First-principles data

Calculations on Mg3Hf2Zr4In3 (space group P-1) with PET-OMAD-S (machine-learned potential) yield a mean atomic volume of 20.9 Å³/atom. Calculations on Rb$_{2}$Cu$_{2}$SSe (space group Amm2, #38) with r²SCAN yield a mean atomic volume of 31.5 Å³/atom. With GFN1-xTB (tight binding), we obtain for 4H-Ge (space group P63/mmc) (+2.4% biaxial strain in the (11-20) plane) a mean atomic volume of 25.2 Å³/atom. In experiments on unstrained Ge (Fd-3m), the volume is 22.63 Å³/atom (diffraction). With SCAN, we obtain for TaRuCu$_{2}$ (space group I4/mmm, #139) a mean atomic volume of 13.3 Å³/atom.